DFT (PBEsol) run on monoclinic Pb4SSe3 in C2/m finished: Hill shear modulus = 30.71 GPa, E_VRH = 77.69 GPa, Poisson's ratio (Hill) = 0.265, aggregate compressional wave velocity V_P = 3.418 km/s, speed of sound (shear waves, polycrystal) = 1.933 km/s
PBEsol+D3(BJ) run on AlH3 in Cmcm finished: calculated largest energy gap near the Fermi level = 2.963 eV, calculated energy gap between occupied and unoccupied states = 2.963 eV [lab value: AlH3 (R-3c): optical gap 3.72 eV (powder, UV-vis diffuse reflectance absorption edge)]
r2SCAN0 run on orthorhombic Si11Sn in C222, Sn_{Si}[0] (site 2 of 5), 48-atom cell finished: calculated largest energy gap near the Fermi level = 1.769 eV, calculated energy gap between occupied and unoccupied states = 1.769 eV
DFT (PBEsol) run on Hf2TlC in P63/mmc finished: mean density of states in a window of roughly ±0.4 eV centred on E_F = 0.281 states/eV per atom
DFT (PBEsol) run on tetragonal Mo2N3Ti2 in I4/mmm finished: K_0 = 307 GPa
DFT (r2SCAN) run on monoclinic N3ScW in P21/m, (001) facet, 7.5 Å film finished: ionization energy = 5.6 eV
DFT (r2SCAN) run on orthorhombic AlCr5V6 in Immm finished: mean density of states in a window of roughly ±0.4 eV centred on E_F = 0.890 states/eV per atom
DFT (r2SCAN) run on orthorhombic HfO8Ti2W in Cmmm, Va_{O}[0] (next to 2 Ti and 1 W), 24-atom cell finished: mean density of states in a window of roughly ±0.4 eV centred on E_F = 0.395 states/eV per atom
DFT (PBEsol) run on monoclinic C3Ta2Zr in C2/c, H_{i}[0], 36-atom cell, from the pure elements finished: E_f = 1.5 eV
DFT (r2SCAN) run on rhombohedral C3NTi3Zr in R3m, Va_{Ti}[0] (site 3 of 3), 32-atom cell finished: mean density of states in a window of roughly ±0.4 eV centred on E_F = 0.192 states/eV per atom
BEEF-vdW run on orthorhombic AgIr4Rh2 in Amm2 finished: mean density of states in a window of roughly ±0.4 eV centred on E_F = 1.200 states/eV per atom
hybrid DFT (HSE06) run on Co8Fe5RuNi2 in Fmm2 finished: mean density of states in a window of roughly ±0.4 eV centred on E_F = 0.334 states/eV per atom, degree of spin polarisation around E_F = -37.78 %, maximum atom-resolved spin moment = 3.214 μ_B